Compound & Symmetry & Method & Mean electron effective mass [electron masses] & experiment \\
\hline
sodium gallium sulfide NaGaS$_2$ & I$\bar{4}$2d & r²SCAN & 0.32 & - \\
CaNb$_2$O$_{11}$P$_2$ & C2/c & r²SCAN & 1.90 & - \\
Sr2SeS & R-3m & r2SCAN+rVV10 & 0.41 & - \\
Ti$_3$Mn$_5$Ca$_7$SrO$_{22}$ & P1 & r2SCAN+U & 0.95 & - \\
hexagonal monocalcium aluminate & - & r²SCAN & 0.45 & - \\
lithium silver iridium fluoride LiAg$_2$IrF$_8$ & P2/m & r2SCAN+rVV10 & 2.40 & - \\
Cs2TcBr4Cl2 & C2/m & r2SCAN+rVV10 & 16.00 & - \\
NH$_4$Sb(PO$_4$)F·H$_2$O & P$\bar{1}$ & r2SCAN+rVV10 & 1.10 & - \\
MgIBr & C2/m & r2SCAN+rVV10 & 0.31 & - \\
sodium copper thorium selenide NaCuThSe$_3$ & Cmcm & r2SCAN+rVV10 & 1.10 & - \\
barium molybdenum fluoride BaMoF$_6$ & R$\bar{3}$ & r2SCAN+U & 35.00 & - \\
francium thallium chloride FrTlCl$_3$ & Fm$\bar{3}$m & r2SCAN+rVV10 & 0.31 & - \\
SnV2(PO4)3 & C2 & r2SCAN+U & 14.00 & - \\
radium europium bromide RaEuBr$_4$ & C2/c & r2SCAN+rVV10 & 0.96 & - \\
FeGe$_4$P$_4$ & P1 & r²SCAN & 0.47 & - \\
indium gallium selenide InGaSe$_3$ & P2$_1$/m & r2SCAN+rVV10 & 0.36 & - \\
bismuth oxyselenide & C2/c & r2SCAN+rVV10 & 0.30 & Bi2O2Se (I4/mmm): electron mass 0.37 m_e (along c) \\
cesium thallium tantalum oxide Cs$_2$TlTaO$_4$ & Imm2 & r²SCAN & 1.00 & - \\
C$_3$H$_5$NO$_2$SZn & P2$_1$2$_1$2$_1$ & r2SCAN+rVV10 & 2.10 & - \\
potassium lanthanum zirconium selenide K$_3$La$_3$ZrSe$_8$ & R$\bar{3}$m & r2SCAN+rVV10 & 0.82 & - \\
potassium lithium rhodium bromide K$_2$LiRhBr$_6$ & P$\bar{3}$m1 & r2SCAN+rVV10 & 1.10 & - \\
rubidium silver fluoride RbAg$_2$F$_4$ & C2/c & r²SCAN & 13.00 & - \\
sodium lead scandium oxide NaPb$_2$ScO$_6$ & R3 & r²SCAN & 0.44 & - \\
vanadium pentoxide & P2$_1$/c & r2SCAN+rVV10 & 1.60 & - \\